Computed values

- InHgZrHf [I4/mmm], 15 GPa: r²SCAN minimum optical phonon frequency ω_min at the Γ point (imaginary modes negative) 93.89 1/cm
- Sn3TaS4Se4 [P3m1]: PBEsol D(E) averaged from about 0.4 eV below to about 0.4 eV above EF 0.446 states/eV per atom
- zinc-blende BeO, 8 GPa: PBEsol average volume per atom 6.6 Å3/atom; vs measured: BeO (P63mc) at ambient pressure: volume = 6.90 Å³/atom (diffraction)
- AlZnCu4 [C2/m]: r²SCAN (remark: doubtful: it relaxed to a cell whose proportions differ from the given one's by over 8%) average volume per atom 12.2 Å3/atom
- HfTi5CN5 [P3m1]: PBEsol D(E) averaged from about 0.4 eV below to about 0.4 eV above EF 0.357 states/eV per atom, G_VRH 194.3 GPa, Young's modulus (Voigt–Reuss–Hill average) 475.5 GPa, C11 528.7 GPa, C12 147.7 GPa, C13 179.7 GPa
- ZnLiAs [P6_3mc]: PET-OMAD-S (machine-learned potential) C44 35.21 GPa, Voigt-Reuss-Hill Poisson ratio ν_VRH 0.265, aggregate compressional wave velocity VP 4.589 km s⁻¹, polycrystalline shear wave velocity 2.596 km s⁻¹, elastic Debye temperature θD 339.1 K
- L12 Pt3Fe, +1.6% biaxial (001) strain at constant perpendicular cell length: MVS (remark: not the ground state) D(E) averaged from about 0.2 eV below to about 0.2 eV above EF 0.596 states/eV per atom, average band velocity magnitude at EF 4.489 10⁵ m/s, spin polarization ratio near the Fermi energy -53.95 %, largest single-site spin moment (m_max) 3.547 μ_B; vs measured: unstrained Pt3Fe (Pm-3m): ordered moment = 3.3 μB (for Fe, neutron diffraction)
- AlAgTe2 [Pmn2_1], +1.6% (100) biaxial strain: r²SCAN average volume per atom 31.6 Å3/atom; vs measured: unstrained AlAgTe2 (I-42d): volume = 29.31 Å³/atom (diffraction)
- WGe2 [I4/mmm], -0.75% uniaxial strain parallel to [100]: PET-OMAD-S (machine-learned potential) (remark: without LO-TO splitting) top zone-centre optical mode 259 1/cm
- ZnSn2CdTe4 [C2/m]: PET-MAD-S 1.6 (machine-learned potential) bulk modulus B 44 GPa
- Sc2SeS [R-3m]: PBEsol orientationally averaged ρλ figure of merit 16.03 10⁻¹⁶ Ω m², basal-plane ρλ 13.06 10⁻¹⁶ Ω m², bulk resistivity × MFP, c direction 29.37 10⁻¹⁶ Ω m², Voigt-Reuss-Hill Poisson ratio ν_VRH 0.281, aggregate compressional wave velocity VP 6.031 km s⁻¹, polycrystalline shear wave velocity 3.328 km s⁻¹
- HgCd5SSe5 [R3]: r²SCAN computed minimum direct band gap 0.842 eV
- β-ErH2 [Fm-3m]: r²SCAN average volume per atom 11.4 Å3/atom; vs measured: volume = 11.20 Å³/atom (diffraction)
- VKI3 [P6_3/mmc]: MACE-MPA-0 (machine-learned potential) (remark: not the ground state) average volume per atom 39.5 Å3/atom
- HgAl2 [Fm-3m], on the lattice of AuAl2: SOGGA minimum optical phonon frequency ω_min at the Γ point (imaginary modes negative) 254.5 1/cm
- GaCu2Si [P4/mmm]: r²SCAN (remark: doubtful) average band velocity magnitude at EF 9.182 10⁵ m/s
- Ti6GaSb [Pm-3]: PET-OMat-S (machine-learned potential) bulk modulus B 106 GPa
- Ru2ZrSi [Fm-3m]: LAK average volume per atom 15.2 Å3/atom
- Cu5Sc [F-43m]: r²SCAN average volume per atom 13.2 Å3/atom
- Cd6Si2N [Fm-3m]: PBEsol Voigt-Reuss-Hill Poisson ratio ν_VRH 0.438, aggregate compressional wave velocity VP 3.565 km s⁻¹, polycrystalline shear wave velocity 1.184 km s⁻¹, elastic Debye temperature θD 150.9 K
- PtSb2 [Fm-3m]: PBEsol minimum optical phonon frequency ω_min at the Γ point (imaginary modes negative) 112.5 1/cm
- Pd2V3 [I4/mmm], with the lattice vectors of V3Au2: PBEsol minimum optical phonon frequency ω_min at the Γ point (imaginary modes negative) 88.15 1/cm
- BaAl2SnO6 [P-3m1]: SevenNet-0+D3(BJ) (machine-learned potential) (remark: doubtful: the cell is unstable against strain in DFT) G_VRH 44.62 GPa, Young's modulus (Voigt–Reuss–Hill average) 120.8 GPa, C11 151.7 GPa, C12 99.48 GPa, C13 137.7 GPa, C33 298.7 GPa
- Cu2Ca2PAs [P-6m2]: HSE06 formation energy from the elements -0.95 eV per atom